Pb3Zr2TiO9 (Amm2), -1.5% (001) biaxial strain | PBE | calculated smallest direct gap: 2.881 eV
Mg5Cd2O7 (C2/m), -2% biaxial strain in the (001) plane | PBEsol | calculated smallest direct gap: 2.540 eV
ordered MgHf0.5Zr0.5O3 (Fm-3m) | HSE06@PBE | calculated smallest direct gap: 2.225 eV
LiAlSn2O6 (R3) | HSE06@PBE | calculated smallest direct gap: 4.395 eV
HgZn3S4 (P-4m2), +2.4% biaxial strain in the (001) plane, other dimensions held | HSE06@PBE | calculated smallest direct gap: 2.118 eV
Y3ScO6 (R3) | HSE06 | calculated smallest direct gap: 6.261 eV
Cd5ZnS2Se4 (P3m1) | PBE | calculated smallest direct gap: 0.694 eV
ordered WSe0.5Te1.5 (P3m1), +2.4% (0001) biaxial strain | MS2 | calculated smallest direct gap: 0.565 eV
CaGaSiH (P3m1), on the lattice of CaGaGeH | HSE06 | calculated smallest direct gap: 1.856 eV
Ba2OCl2 (Cmmm) | r2SCAN | calculated smallest direct gap: 3.497 eV
Ga2AlAs3 (Imm2), +0.8% (001) biaxial strain | PBEsol | calculated smallest direct gap: 0.751 eV
Sc3InAl2N6 (Cm), -0.75% (001) biaxial strain | HSEsol | calculated smallest direct gap: 2.281 eV
Ge2As2Te5 (P-3m1), P = 3 GPa | HSE06 | calculated smallest direct gap: 0.254 eV
YScInN3 (I4mm), -3% biaxial strain in the (100) plane, other dimensions held | SCAN | calculated smallest direct gap: 0.935 eV
PbCdGeS4 (I-4), +1.2% (001) biaxial strain | HSE06@PBE | calculated smallest direct gap: 3.097 eV
TaNb2AsO10 (Pm), uniaxial strain ε = -2% along [010] | LDA (remark: doubtful: the gap is so narrow that the bands may be crossed or inverted) | calculated smallest direct gap: 0.586 eV
ordered Sn0.5GeSi1.5N4 (Pm), ε_biax = +3.6% in the (001) plane, all other strains zero | LDA | calculated smallest direct gap: 2.076 eV
Na2TiO3 (C2/c) | r2SCAN0 | calculated smallest direct gap: 6.181 eV
Rb2GeS3 (C2/m), ε_biax = +4.5% in the (001) plane, all other strains zero | HSE06@PBE | calculated smallest direct gap: 3.442 eV
ordered Ga0.5Al1.5O3 (R3), ε_biax = +1.5% in the (0001) plane, all other strains zero | HSE06@PBE | calculated smallest direct gap: 6.624 eV; vs measured: Ga0.5Al1.5O3 (alloy, R-3c): band gap = 7.88 eV (film, XPS energy-loss onset)
Mg2AsBr (R3m) | HSE06 | calculated smallest direct gap: 0.847 eV
ordered MgSn0.5Ge0.5O3 (R3) | PBEsol | calculated smallest direct gap: 3.035 eV
Mg2Zn4SSe5 (P3m1), +1.6% biaxial strain in the (0001) plane | PBE | calculated smallest direct gap: 1.470 eV
CaZnO2 (P-6m2) | HSE06@PBE | calculated smallest direct gap: 2.704 eV
zinc-blende CdSe (F-43m), +3% uniaxial strain along [001] | GW (G₀W₀@LDA) | calculated smallest direct gap: 0.955 eV; vs measured: unstrained CdSe (sphalerite, F-43m): band gap = 1.7 eV (300 K, direct)
CaSnO3 (Pm-3m), on the lattice of PbSnO3 | GW (G₀W₀@PBEsol) | calculated smallest direct gap: 3.113 eV
Ge2SiN4 (Cc), +2.4% shear strain between [100] and [010] | HSE06@PBE | calculated smallest direct gap: 3.834 eV
ordered InP0.5As0.5 (P-4m2) | GW (G₀W₀@PBE) | calculated smallest direct gap: 0.743 eV
ordered Mg0.5Zn0.5S0.5Se0.5 (P3m1), uniaxial strain ε = +0.8% along [0001] | PBEsol0 | calculated smallest direct gap: 3.616 eV
3R-gallium selenide, -1% (0001) biaxial strain | r2SCAN | calculated smallest direct gap: 1.738 eV; vs measured: unstrained GaSe (R3m): band gap = 2.0 eV
ordered In1.5Al0.5O3 (R3) | WC | calculated smallest direct gap: 1.584 eV
InGa2P3 (R3) | PBE | calculated smallest direct gap: 0.802 eV